{"compound": "Na₂LuIn₃Te₆", "space_group": "P3̄m1, #164", "system": "spin-orbit: if heavy", "method": "Ziman's formula (on r²SCAN's electron-phonon coupling, with PBEsol's spin-orbit correction)", "rise of the phonon-limited resistivity with temperature at 300 K in r2SCAN, with any correction for spin-orbit coupling [% per K]": 0.341}
{"compound": "AgAuAs2Te2", "space_group": "P21", "method": "r²SCAN+rVV10", "shear modulus [GPa]": 16, "Young's modulus [GPa]": 42}
{"compound": "HfTi₂Nb₃", "space_group": "C2/m, #12", "system": "(010) slab", "method": "PBEsol", "work function [eV]": 4.46}
{"compound": "CuAl₂Si₂As₅", "space_group": "P1, #1", "system": "(13̄0) slab", "method": "r2SCAN", "remark": "may be polar", "surface energy [J/m2]": 0.83}
{"compound": "Nd₂ScInO₆", "space_group": "P31m, #157", "method": "r²SCAN+rVV10", "volume [Å³/atom]": 14.7}
{"compound": "Ag₂ZnGeTe₄", "space_group": "I4̄, #82", "system": "(103) slab", "method": "r²SCAN+rVV10", "surface energy [J/m2]": 0.47}
{"compound": "Hf₃TaBe₄Ge₄", "space_group": "P3̄m1, #164", "system": "(011̄4) slab", "method": "r2SCAN", "surface energy [J/m2]": 1.46}
{"compound": "Mo₃Mn₂GaN", "space_group": "Fd3̄m, #227", "method": "revTPSS", "volume [Å³/atom]": 12.4}
{"compound": "Rb₂SnTe₄", "space_group": "Pnma, #62", "system": "(301) slab", "method": "r²SCAN+rVV10", "remark": "perhaps lowered by a distortion", "surface energy [J/m2]": 0.32}
{"compound": "ScAl₄Ti₅N₁₀", "space_group": "P3m1, #156", "method": "r2SCAN", "density [g/cm³]": 4.40, "energy above competing phases [meV/atom]": 77, "cohesive energy [eV/atom]": 6.25, "states at Fermi level [per eV per atom]": 0.23}
{"compound": "AlGe₂Te", "space_group": "P3̄m1, #164", "method": "r²SCAN+rVV10", "bulk modulus [GPa]": 37}
{"compound": "B6O", "space_group": "R-3m", "experimental value": "volume = 7.37 Å³/atom (diffraction)", "method": "r2SCAN", "volume [Å³/atom]": 7.3}
{"compound": "MgCd2ZnAs4", "space_group": "P21", "system": "temperature: 600, bands: hse06, carriers: electrons, doping: 19", "method": "perturbation theory (r²SCAN)", "electronic permittivity, as AMSET was given it": 15.1}
{"compound": "LaCoTeO₆", "space_group": "P312, #149", "method": "r2SCAN", "bulk modulus [GPa]": 155}
{"compound": "ErGa₆", "space_group": "P4/nbm, #125", "method": "r2SCAN", "remark": "4f moments left out", "magnetic moment [μB/atom]": 0.00}
{"compound": "CsIO3", "space_group": "R3m", "system": "(11-23) surface", "method": "r²SCAN+rVV10", "surface energy [J/m2]": 0.48}